Computed values

Calculations on CsCl-type CdAg with DFT-PBEsol yield a volume of 18.1 Å³ per atom. As measured, CdAg (Pm-3m) has a volume of 18.46 Å³/atom (diffraction).
With DFT-r2SCAN, we obtain for CsCl-type RhAl (at 3 GPa) a volume of 13.0 Å³ per atom.
Calculations on GeSiC2 (space group P-4m2) (-2% biaxial strain in the (100) plane) with GFN1-xTB (tight binding) yield a volume of 11.4 Å³ per atom.
Calculations on LaPd2 (space group P6/mmm, No. 191) with MACE-MPA-0 (machine-learned potential) yield a volume of 22.7 Å³ per atom.
Calculations on TiInN2 (space group P4/nmm, No. 129) (superlattice with a 2 + 2 repeat) with DFT-r2SCAN yield a volume of 11.2 Å³ per atom.
With DFT-PBE, we obtain for RuCoNiAl3 (space group P4mm, No. 99) a volume of 12.5 Å³ per atom.
With DFT-PBEsol, we obtain for alpha-CsCl a volume of 33.7 Å³ per atom. In the lab, it shows a volume of 34.84 Å³/atom (diffraction).
Calculations on α-Zr (space group P63/mmc) with DFT-r2SCAN yield a volume of 23.5 Å³ per atom. Measurements on Zr (P63/mmc) find a volume of 23.28 Å³/atom (diffraction).
With DFT-PBEsol, we obtain for TiTaCu2 (space group Pmmm, No. 47) a volume of 14.1 Å³ per atom.
With DFT-r2SCAN, we obtain for AlB2-type ZrB2 (at 10 GPa) a volume of 9.9 Å³ per atom. Experimentally, ZrB2 (P6/mmm) at ambient pressure has a volume of 10.18 Å³/atom (diffraction).
Calculations on AlB3N4 (space group P-43m, No. 215) with vdW-DF yield a volume of 7.2 Å³ per atom.
With PBE+D3, we obtain for AgIn (space group P-6m2) a volume of 20.5 Å³ per atom.
With PBEsol+SOC, we obtain for B2 TiRu (space group Pm-3m) a volume of 14.1 Å³ per atom. Experiment gives TiRu (Pm-3m) a volume of 14.42 Å³/atom (diffraction).
Calculations on NaTl-type NaIn with DFT (LDA) yield a volume of 23.1 Å³ per atom. When it is measured, the volume is 24.63 Å³/atom (diffraction).
Calculations on Pt (space group Fm-3m, No. 225) (at 6 GPa) with GFN1-xTB (tight binding) yield a volume of 16.8 Å³ per atom. In experiments on Pt (Fm-3m) at ambient pressure, the volume is 15.09 Å³/atom (diffraction).
Calculations on AlBNP (space group P3m1, No. 156) with DFT (LDA) yield a volume of 11.2 Å³ per atom.
With PET-MAD-S 1.6 (machine-learned potential), we obtain for Pb2Si (space group Fm-3m, No. 225) a volume of 29.3 Å³ per atom.
Calculations on W3Ni (space group Pm-3m) with PET-OMAD-S (machine-learned potential) yield a volume of 14.4 Å³ per atom.
Calculations on SrIn2 (space group P63/mmc) with DFT-r2SCAN yield a volume of 29.8 Å³ per atom.
Calculations on LaIr2 (space group Fd-3m, No. 227) with DFT-r2SCAN yield a volume of 19.0 Å³ per atom. As measured, it has a volume of 18.92 Å³/atom (diffraction).
With PET-OMAD-S (machine-learned potential), we obtain for YAg2 (space group I4/mmm, No. 139) a volume of 20.5 Å³ per atom.
Calculations on RuCoSi2 (space group P4/mmm, No. 123) with DFT-PBE yield a volume of 11.7 Å³ per atom.
With EAM (force field), we obtain for MoAl5 (space group P6322) a volume of 17.0 Å³ per atom. Measurements on it find a volume of 15.43 Å³/atom (diffraction).
Calculations on α-LiAlO2 (space group R-3m) (at 3 GPa) with DFT-PBE yield a volume of 8.1 Å³ per atom. Experiment gives LiAlO2 (P41212) at ambient pressure a volume of 10.52 Å³/atom (diffraction).
Calculations on WTaAl2 (space group P4/mmm, No. 123) with DFT (LDA) yield a volume of 15.4 Å³ per atom.
With DFT-PBEsol, we obtain for Ti2RuCu (space group P4mm, No. 99) a volume of 14.1 Å³ per atom.
Calculations on cubic KTaO3 (at 10 GPa) with DFT-PBEsol yield a volume of 12.2 Å³ per atom. In the lab, KTaO3 (Pm-3m) at ambient pressure shows a volume of 12.69 Å³/atom (298 K, diffraction).
Calculations on AgInS2 (space group R-3m, No. 166) with DFT (LDA) yield a volume of 18.5 Å³ per atom. As measured, AgInS2 (R-3m) has a volume of 19.76 Å³/atom (diffraction).
With DFT-PBE, we obtain for rock-salt YSe (space group Fm-3m) (+1% biaxial strain in the (001) plane) a volume of 24.4 Å³ per atom. Measurements on unstrained YSe (Fm-3m) find a volume of 23.76 Å³/atom (diffraction).
With DFT-PBEsol, we obtain for α-Ga a volume of 19.1 Å³ per atom. In experiments on it, the volume is 19.59 Å³/atom (diffraction).
Calculations on ordered Ga0.5Al0.5P (space group P-4m2, No. 115) (-1% biaxial strain parallel to (001)) with DFT-r2SCAN yield a volume of 20.2 Å³ per atom.
With DFT-PBEsol, we obtain for fluorite-type AuGa2 a volume of 18.8 Å³ per atom. In the lab, it shows a volume of 18.57 Å³/atom (diffraction).